Computed values

KYS2 (P-3m1) (on the lattice of KBiS2) was studied in HISS, where its calculated smallest direct gap equals 4.681 eV.
BaO6Ta2 (No. 162) was studied in BLYP, where its hole mass (harmonic mean over directions) equals 1.136 m_e, its shear modulus (Hill average) equals 37.76 GPa, its Young's modulus (Hill average) equals 99.88 GPa, its elastic constant C11 equals 213.3 GPa and its elastic constant C12 equals 111.2 GPa.
BaCa2P2 (P-3m1) was studied in SCAN (remark: doubtful: it includes the strain energy of another functional's geometry), where its formation energy equals -1.3 eV/atom.
Within r²SCAN-L, ILaO4Sb2 (No. 123) is found to have an electron effective mass of 0.21 m_e.
GaTaO4 (Cmmm) was studied in HISS, where its electron effective mass equals 0.69 m_e.
Within DFT-PBEsol, O6V2Zn (No. 5) (+1.5% biaxial (100) strain at constant perpendicular cell length) (remark: without LO-TO splitting) is found to have a highest zone-center phonon of 986 cm-1. In the lab, unstrained O6V2Zn (C2/m) shows a highest zone-centre phonon of 914 cm⁻¹ (powder, Raman).
Within DFT (LDA), Ca3Cu2Zn2P4 (P-3m1) (-4.5% uniaxial strain along [0001]) (remark: doubtful: the gap is so narrow that the bands may be crossed or inverted) is found to have a calculated smallest direct gap of 0.059 eV.
GaHKP (No. 156) was studied in GW (G0W0@HSE06), where its calculated band gap equals 3.4 eV.
CaO6Pb2Pt (No. 65) was studied in DFT-r2SCAN, where its volume equals 14 Å³/atom.
Within PBEsol+D3(BJ), Al2As4Sr3 (No. 15) (+1.5% isotropic strain within the (100) plane) is found to have a calculated smallest direct gap of 1.137 eV.
Co2Ga3Mn (No. 123) (-2.4% isotropic strain within the (110) plane) was studied in DFT-HSE06, where its magnetic moment equals 1.0 μB/atom.
BaO2Zn (No. 63) was studied in r²SCAN+D3(BJ)-ATM, where its volume equals 15 Å³/atom. In the lab, BaO2Zn (P3121) shows a volume of 17.00 Å³/atom (diffraction).
Hg2Se2SnTe (No. 44) was studied in DFT-r2SCAN (remark: doubtful: it relaxed to a cell whose proportions differ from the given one's by over 8%), where its lowest optical phonon at the zone centre (negative if imaginary) equals 17.24 cm⁻¹.
Within DFT-HSE06, Ag2Al2STe3 (C2) is found to have a lattice constant a of 13.00 Å, a lattice constant b of 6.294 Å, a lattice constant c of 6.174 Å, a density of 5.036 g/cm³, a mean distance to the nearest neighbour of 2.492 Å and a β of the conventional cell of 116.6 °.
Within BLYP, In3Pd2TiZr2 (No. 38) is found to have a density of states within about 0.2 eV of the Fermi level of 0.817 states/eV per atom, a spin polarisation near the Fermi level of 6.05 % and a largest spin moment on one atom of 0.434 μB.
Ta4ZrNbW2Co4 (Amm2) (+1.5% biaxial strain in the (001) plane) was studied in DFT-r2SCAN, where its longest distance from Nb to its first shell of neighbours equals 3.243 Å and its strain normal to the (001) plane equals -1.639 %.